crystal  symmetry  case  method  mean atomic volume [A^3/atom]  experiment
Al6PAs3Sb2  Pmm2  +2.4% uniaxial strain along [010]  DFT-LDA  24.3  -
orthorhombic Ge1 Se1 Sn1 Te1  Pmm2  -  DFT (PBE)  29.4  -
wurtzite GaP  P63mc  -  SevenNet-0 (machine-learned potential)  20.9  GaP (F-43m): volume = 20.24 Å³/atom (diffraction)
cubic Tl  Im-3m  -  rev-vdW-DF2  30.5  volume = 29.25 Å³/atom (diffraction)
orthorhombic Cr3 Ga2 V3  Pmm2  -  DFT (PBE)  12.9  -
cubic ordered Zr0.5Hf0.5Fe2  F-43m  -  PET-OMat-S (machine-learned potential)  14.2  -
antifluorite Li2Te  -  -  MS2  22.7  volume = 22.93 Å³/atom (diffraction)
rhombohedral Cd3 Hg2 S3 Se2  R3m  -1% biaxial strain in the (0001) plane  DFT (r2SCAN)  26.7  -
γ-Ni  -  -  revPBE  11.1  volume = 10.94 Å³/atom (293 K, diffraction)
rhombohedral Bi8 Te9  R-3m  -1% biaxial strain in the (0001) plane  r2SCAN+D3(BJ)  34.7  unstrained Bi8 Te9 (R-3m): volume = 34.02 Å³/atom (diffraction)
tetragonal Pt1 Ti1  P4/mmm  -  PET-OMat-S (machine-learned potential)  15.9  Pt1 Ti1 (Pm-3m): volume = 16.26 Å³/atom (diffraction)
tetragonal N5 Nb1 Ti4  I4/m  -3% biaxial strain in the (001) plane  DFT (PBE)  9.4  -
rhombohedral Fe4 Ni1  R-3m  at 6 GPa  MEAM (force field)  11.3  -
trigonal Ge2 Hf1 O8 Si1  P3  -  DFT (PBE)  19.9  -
ZrWSn2Se4S4  C2/m  -0.75% biaxial strain in the (100) plane  MACE-MPA-0 (machine-learned potential)  25.0  -
Ag2In2Bi  P3m1  -  DFT (PBEsol)  24.2  -
monoclinic ordered Ge0.5Si2.5N4  Pm  +2% uniaxial strain along [100]  PET-OMat-S (machine-learned potential)  11.0  -
TbFe3Si2  P6/mmm  -  DFT (PBE)  14.2  -
monoclinic Cu1 Ga1 H4 O4  P2/m  -  PBE+D3(BJ)  8.5  -
wurtzite ZnS  -  started as wurtzite  PET-OMat-S (machine-learned potential)  20.2  volume = 19.81 Å³/atom (diffraction)
zinc-blende Si0.5Ge0.5  -  -1% biaxial strain in the (001) plane  DFT-LDA  20.5  -
CdI2-type MgI2  P-3m1  +1.6% biaxial strain in the (0001) plane  DFT-LDA  32.7  unstrained MgI2 (P-3m1): volume = 34.18 Å³/atom (150 K, diffraction)
orthorhombic Cd8 S2 Se3 Te3  Pmm2  -  DFT (PBE)  27.0  -
monoclinic Ge1 O7 Sc2 Si1  Cm  -0.8% biaxial strain in the (001) plane  rigid-ion Morse (force field)  12.0  -